Computed values

PET-MAD-S 1.6 (machine-learned potential) run on NaCl-type SeSn finished: bulk modulus B = 50 GPa; vs lab value: SeSn (alpha-SeSn, GeS type, orthorhombic Pnma): bulk modulus = 31.1 GPa (synchrotron powder XRD in DAC)
DFT-PBEsol run on In3GaO6 [R3], -1.6% biaxial strain in the (10-10) plane finished: average electron effective mass = 0.17 mₑ
HSEsol run on Pb2SSe [P4/mmm], 4 GPa finished: calculated electronic band gap = 0.41 eV; vs lab value: PbS0.5Se0.5 (alloy, Fm-3m) at ambient pressure: band gap = 0.33 eV (300 K)
HSE06@PBE run on Al2AsP [P3m1] finished: calculated electronic band gap = 1.97 eV
WC run on MoSi4Ti2W [Pm], (001) plane strained biaxially by +3% finished: density of electronic states g(E) within roughly 0.2 eV on either side of the Fermi level = 0.446 states/eV per atom
HSE06@PBE run on wurtzite AlAs [P63mc] finished: calculated E_g^dir = 2.499 eV; vs lab value: AlAs (F-43m): smallest direct gap = 3.02 eV (298 K, at zone centre)
BKS (force field) run on stishovite (O2Si) finished: volume = 7.6 Å3/atom; vs lab value: volume = 7.75 Å³/atom (diffraction)
DFT-PBE run on Lu [P63/mmc], -0.75% uniaxial strain along [0001] finished: cell parameter a = 3.507 Å, c = 5.428 Å, mass per unit volume = 10.05 g/cc, mean NN distance = 3.386 Å, smallest first-neighbour distance of lutetium = 3.386 Å, maximum distance from Lu to its first-shell neighbors = 3.507 Å; vs lab value: unstrained Lu (hcp, P63/mmc): a = 3.505 Å; unstrained Lu (hexagonal, P63/mmc): density = 9.84 g/cm³ (298 K)
PET-OMat-S (machine-learned potential) run on InPt [Pm-3m] (remark: without LO-TO splitting) finished: highest phonon wavenumber at q = 0 (without LO–TO splitting) = 117 cm^-1
DFT-PBE run on Ag11CuSn4 [Amm2], (001) plane strained biaxially by +0.8% finished: density of electronic states g(E) within roughly 0.4 eV on either side of the Fermi level = 0.275 states/eV per atom, strain-induced change in total energy = 0.444 meV per atom, ⟨σ_∥⟩ (tension positive) = 0.540 GPa
MACE-MPA-0 (machine-learned potential) run on AsGa2AlP4 [P-4m2] (remark: without LO-TO splitting) finished: highest phonon wavenumber at q = 0 (without LO–TO splitting) = 408 cm^-1
DFT-PBE run on GeSi3 [P3m1], (0001) plane strained biaxially by +1.5% finished: calculated electronic band gap = 0.38 eV
WC run on NaSb [P4/mmm], (001) plane strained biaxially by +1% finished: density of electronic states g(E) within roughly 0.2 eV on either side of the Fermi level = 0.323 states/eV per atom, ⟨v_F⟩ = 11.51 10⁵ m/s
optB86b-vdW run on SbPbAsO6 [P312] finished: orientationally averaged effective hole mass (harmonic average) = 0.676 mₑ
PET-OMAD-S (machine-learned potential) run on AlAsPTl [R3m] finished: lowest ω_opt(Γ) (< 0 if imaginary) = 45.94 cm^-1
DFT-PBE run on MgGeN2 [R-3m], +0.8% uniaxial strain along [0001] finished: ⟨ε_⊥⟩ = -0.065 %
DFT-PBEsol run on AlLa2O6Sc [R-3], (0001) plane strained biaxially by +0.8% (remark: doubtful) finished: average electron effective mass = 2.25 mₑ
DFT-PBE run on CdHgMg2Se4 [Pmm2], sheared by +1.5% between the [010] and [100] axes finished: mean NN distance = 2.623 Å, smallest first-neighbour distance of cadmium = 2.679 Å, maximum distance from Cd to its first-shell neighbors = 2.679 Å
GFN1-xTB (tight binding) run on AlIn3N4 [P3m1] finished: volume = 16.1 Å3/atom
HSE06@PBE run on Ga3AlAs4 [I-42m], +1.5% biaxial strain in the (100) plane finished: calculated electronic band gap = 1.34 eV; vs lab value: Ga0.75Al0.25As (alloy, F-43m): band gap = 1.81 eV (film, 300 K, direct, reflectivity)
DFT-PBE run on Ti3Rh5 [Pbam] finished: volume = 14.6 Å3/atom; vs lab value: volume = 14.24 Å³/atom (diffraction)
DFT-r2SCAN run on MoRh9 [P-6m2] finished: mass per unit volume = 12.19 g/cc, mean NN distance = 2.670 Å, cell parameter a = 2.717 Å, c = 21.78 Å, mean Rh-site bond distance (CN = 12) = 2.702 Å
GFN1-xTB (tight binding) run on AlInP2 [P-4m2] finished: volume = 23.7 Å3/atom
MACE-MPA-0 (machine-learned potential) run on Ge2TaTi [Pmm2] finished: E_form = -0.29 eV per atom
DFT-PBE run on CCr2NNb2 [P4mm], [100] axis strained uniaxially by -1.5% finished: calculated electronic band gap = 0.00 eV
SevenNet-l3i5 (machine-learned potential) run on NiPd [P-3m1] (remark: without LO-TO splitting) finished: highest phonon wavenumber at q = 0 (without LO–TO splitting) = 291 cm^-1
PBE0@PBE run on ilmenite KO3Sb finished: calculated E_g^dir = 5.598 eV
DFT-PBE run on In3GaAl2N6 [P3m1] finished: calculated E_g^dir = 0.354 eV
DFT (LDA) run on Al3As2Sb [P3m1] (remark: without LO-TO splitting) finished: highest phonon wavenumber at q = 0 (without LO–TO splitting) = 375 cm^-1
DFT-PBE run on Al5InN6 [P31m], (0001) plane strained biaxially by -1.5% finished: cell parameter a = 5.459 Å, c = 5.189 Å, mass per unit volume = 4.139 g/cc, mean NN distance = 1.908 Å, smallest first-neighbour distance of aluminum = 1.862 Å, maximum distance from Al to its first-shell neighbors = 1.923 Å
DFT-PBE run on Ba3Nb2O9Sr [P6_3/mmc], 2 GPa finished: cell parameter a = 6.028 Å, c = 15.85 Å, mass per unit volume = 5.524 g/cc, mean NN distance = 2.164 Å, smallest first-neighbour distance of barium = 2.751 Å, maximum distance from Ba to its first-shell neighbors = 3.037 Å; vs lab value: Ba3Nb2O9Sr (P63/mmc) at ambient pressure: a = 6.064, c = 15.38 Å (diffraction)
TPSS run on Ag2GePbTe4 [Ama2], (001) plane strained biaxially by -2.4% finished: volume = 30.5 Å3/atom